With LDA, we obtain for ordered GaP0.5As0.5 (space group R-3m) an average volume per atom of 17 A^3/atom. With vdW-DF-C09, we obtain for zinc-blende InSb (space group F-43m) an average volume per atom of 35 A^3/atom. When it is measured, the volume is 33.85 Å³/atom (diffraction). Calculations on lithium calcium germanate (space group I-42m) with rigid-ion Morse (force field) yield an average volume per atom of 11 A^3/atom. In experiments on Li2CaGeO4 (I-42m), the volume is 10.89 Å³/atom (diffraction). Calculations on BaCd (space group Pm-3m) with rSCAN yield an average volume per atom of 38 A^3/atom. With PBE+D3, we obtain for lithium fluoride (at 3 gigapascals) an average volume per atom of 8 A^3/atom. Experiment gives LiF (Fm-3m) at ambient pressure a volume of 8.17 Å³/atom (diffraction). With PET-OMat-S (machine-learned potential), we obtain for HfSiC2 (space group P3m1) (uniaxial strain ∥ [1-100]: +1%) an average volume per atom of 13 A^3/atom. Calculations on zinc-blende boron phosphide (uniaxial strain ∥ [111]: +0.5%) with GFN1-xTB (tight binding) yield an average volume per atom of 12 A^3/atom. In experiments on unstrained BP (F-43m), the volume is 11.68 Å³/atom (diffraction). Calculations on NbMo2Al (space group P4/mmm) with PBE yield an average volume per atom of 16 A^3/atom. With PBEsol+U, we obtain for titanium orthosilicate (space group I-4m2) (uniaxial strain ∥ [110]: +2.4%) an average volume per atom of 10 A^3/atom. With r²SCAN, we obtain for CrB-type vanadium monoboride an average volume per atom of 9 A^3/atom. In the lab, VB (Cmcm) shows a volume of 9.43 Å³/atom (diffraction). With SCC-DFTB (tight binding), we obtain for silver (at 5 gigapascals) an average volume per atom of 18 A^3/atom. Measurements on Ag (Fm-3m) at ambient pressure find a volume of 16.87 Å³/atom (diffraction). With LAK, we obtain for α-magnesium antimonide (+3% biaxial strain parallel to (0001)) an average volume per atom of 28 A^3/atom. Experimentally, unstrained Mg3Sb2 (P-3m1) has a volume of 26.18 Å³/atom (diffraction). With r²SCAN, we obtain for Ti3Ru2Al (space group P4/mmm) an average volume per atom of 15 A^3/atom. With PBEsol, we obtain for RhSe2 (space group P42/mnm) an average volume per atom of 20 A^3/atom. Measurements on RhSe2 (Pa-3) find a volume of 17.84 Å³/atom (diffraction). With PBEsol, we obtain for Mg4H3F5 (space group Imm2) an average volume per atom of 11 A^3/atom. With PBE+D3, we obtain for zinc-blende copper(I) bromide (at 2 gigapascals) an average volume per atom of 22 A^3/atom. Measurements on CuBr (F-43m) at ambient pressure find a volume of 23.09 Å³/atom (diffraction). With PBE, we obtain for geikielite (magnesium titanate) (space group R-3) (at 2.5 gigapascals) an average volume per atom of 10 A^3/atom. When MgTiO3 (R-3) at ambient pressure is measured, the volume is 10.25 Å³/atom (diffraction). With PBEsol, we obtain for Ag2In (space group R-3m) an average volume per atom of 19 A^3/atom. With r²SCAN, we obtain for HfVB2 (space group P4/mmm) an average volume per atom of 12 A^3/atom. Calculations on BaAl4 (space group I4/mmm) with r²SCAN yield an average volume per atom of 24 A^3/atom. Calculations on RbO3Br (space group R3m) (-1% biaxial strain parallel to (0001)) with PET-OMAD-S (machine-learned potential) yield an average volume per atom of 18 A^3/atom. With PBE+SOC, we obtain for WC-type tantalum carbide an average volume per atom of 12 A^3/atom. Experiment gives TaC (Fm-3m) a volume of 11.04 Å³/atom (diffraction). Calculations on delafossite ScCuO2 (space group R-3m) (at 7.5 gigapascals) with PBEsol yield an average volume per atom of 12 A^3/atom. As measured, ScCuO2 (R-3m) at ambient pressure has a volume of 12.75 Å³/atom (diffraction). Calculations on boron arsenide (space group P-6m2) with GFN1-xTB (tight binding) yield an average volume per atom of 17 A^3/atom. Measurements on BAs (F-43m) find a volume of 13.63 Å³/atom (diffraction). With PBEsol, we obtain for ordered Ta0.75Nb0.25 (space group Fm-3m) an average volume per atom of 18 A^3/atom. With PBE+D4, we obtain for cubic rubidium sulfide an average volume per atom of 39 A^3/atom. In experiments on it, the volume is 37.31 Å³/atom (diffraction). Calculations on RuIr (space group P-6m2) with PET-OMAD-S (machine-learned potential) yield an average volume per atom of 14 A^3/atom. Calculations on ordered Sc0.5In0.5N (space group R-3m) with LDA yield an average volume per atom of 11 A^3/atom. Calculations on tantalum nitride (space group P-62m) with PBE yield an average volume per atom of 12 A^3/atom. As measured, TaN (P-62m) has a volume of 11.34 Å³/atom (diffraction). Calculations on BiScInN3 (space group I4mm) with PBEsol yield an average volume per atom of 14 A^3/atom. Calculations on antifluorite Li2Se (space group Fm-3m) (at 4 GPa) with PET-OMat-S+D3(BJ) (machine-learned potential) yield an average volume per atom of 15 A^3/atom. When Li2Se (Fm-3m) at ambient pressure is measured, the volume is 18.05 Å³/atom (diffraction). Calculations on O3-NaScO2 (space group R-3m) with PBEsol yield an average volume per atom of 12 A^3/atom. In experiments on it, the volume is 11.77 Å³/atom (diffraction).